DFT results

We ran rVV10 on Ce3Ga3Ge2O10S3 (space group P-62c) and found that its spin moment of Ce is 0.91 μB.
We ran BLYP on CeRu4P12 (space group Im-3) and found that its spin moment of Ce is 0.32 μB.
When CeIn3 (space group Pm-3m) is calculated with PBE0, the spin moment of Ce is 1.02 μB. In the lab, it shows an ordered moment of 0.5 μB (cubic AuCu3 type, for Ce, neutron diffraction).
We ran DFT (r2SCAN) on skutterudite CeOs4P12 and found that its spin moment of Ce is 0.56 μB.
We ran BEEF-vdW on CeCu2Si2 (space group I4/mmm) and found that its spin moment of Ce is 0.75 μB. Measurements on it find an ordered moment of 0.1 μB (ThCr2Si2 type, for Ce, incommensurate spin-density-wave order, neutron diffraction).
When filled skutterudite CeFe4P12 is calculated with RPBE, the spin moment of Ce is 0.00 μB.
We ran AM05 on CsCeCdSe3 (space group Cmcm) and found that its spin moment of Ce is 0.96 μB.
When CeSi (cerium monosilicide) (space group Pnma) is calculated with AM05, the spin moment of Ce is 0.40 μB.
When CeCoIn5 (space group P4/mmm) is calculated with r2SCAN+D3, the spin moment of Ce is 0.96 μB and the spin moment of Co is 0.96 μB.
We ran B3LYP on B1 cerium monosulfide and found that its spin moment of Ce is 1.04 μB. In experiments on it, the ordered moment is 0.57 μB (for Ce).
We ran PBE0 on CeB6 (cerium hexaboride) (space group Pm-3m) and found that its spin moment of Ce is 0.98 μB. In the lab, it shows an ordered moment of 0.7 μB (CaB6 type, for Ce, 1.3 K).
When alpha-Ce3Al is calculated with optB88-vdW, the spin moment of Ce is 0.64 μB.
When Ce6Si4S17 (space group P-1) is calculated with DFT-PBE, the spin moment of Ce is 1.01 μB.
We ran MS2 on CeRu2Si2 (space group I4/mmm) and found that its spin moment of Ce is 0.80 μB.
When CeB4 (cerium tetraboride) (space group P4/mbm) is calculated with r2SCAN+D4, the spin moment of Ce is 0.15 μB.
We ran revPBE on Ce3Pd3Bi4 (space group I-43d) and found that its spin moment of Ce is 0.49 μB.